Crystal	Space group	Functional	Result	measured
La2Sc3Ta4N11	C2/m	PBE	E_f -1.45 eV/atom	-
LuMgNiAl3	Cmcm	PBE	ρ 5.27 g/cc; E_coh per atom 3.91 eV/atom; DOS at the Fermi level 0.36 per eV per atom	-
KPtO2	Cmcm	r2SCAN	total magnetic moment per atom 0.00 μB/atom	-
Zn2SiS4	I-4	r²SCANh	E_f -0.90 eV/atom	-
PbZr(BO3)2	R32	r2SCAN	total magnetic moment per atom 0.00 μB/atom	-
NiAuF6	R-3	PBE+U	ρ 5.58 g/cc	-
SrPd2Sb2	P4/nmm	r2SCAN	ρ 7.70 g/cc; decomposition energy (negative if stable) -26 meV atom⁻¹; E_coh per atom 3.85 eV/atom; DOS at the Fermi level 0.41 per eV per atom	-
LiHfPd2Sb2	I-42d	PBE	V/N 21.1 Å3/atom	-
ScCr2O3Cl3	P21/m	r²SCAN+rVV10	E_f -2.48 eV/atom	-
Cs2BiSbSe4	P21	HSE06	calculated smallest valence-to-conduction band separation at the same k-point 1.97 eV	-
Rb2Mn3O4	C2/c	r2SCAN	E_f -1.75 eV/atom	-
Ba3P2	Immm	PBE	ρ 3.52 g/cc; decomposition energy (negative if stable) 81 meV atom⁻¹; E_coh per atom 3.48 eV/atom; DOS at the Fermi level 0.02 per eV per atom	-
Tl2MgBr4	Cmmm	r²SCAN+rVV10	E_f -1.21 eV/atom	-
mercury(I) chloride	C2/c	r²SCAN+rVV10	total magnetic moment per atom 0.00 μB/atom	-
CsAgCl2	P4/nmm	HSEsol	calculated energy band gap 3.56 eV	CsAgCl2 (Cmcm): optical gap = 4.17 eV (powder, UV-vis spectrum)
LiScS2	I41/amd	HSE06	calculated smallest valence-to-conduction band separation at the same k-point 2.29 eV	-
RbSnI3	Pm-3m	HSE06	calculated energy band gap 0.46 eV	-
cesium silver iron chloride double perovskite	-	r²SCAN+U+rVV10	μ_0M_s 0.00 T	-
LiTi2V2O6	C2	r2SCAN	ρ 4.68 g/cc	-
Ti5Ga	P-6m2	PBE	ρ 5.06 g/cc; decomposition energy (negative if stable) 111 meV atom⁻¹; E_coh per atom 4.94 eV/atom; DOS at the Fermi level 1.08 per eV per atom	-
Ba2Pd6Cd11	R-3m	r2SCAN	V/N 21.2 Å3/atom	-
V5C2H4	I4/mmm	PBE	total magnetic moment per atom 0.00 μB/atom	-
Cu3Te	R-3m	rev-vdW-DF2	calculated energy band gap 0.00 eV	-
Sn2GeN4	Fd-3m	HSE06	calculated energy band gap 1.94 eV	-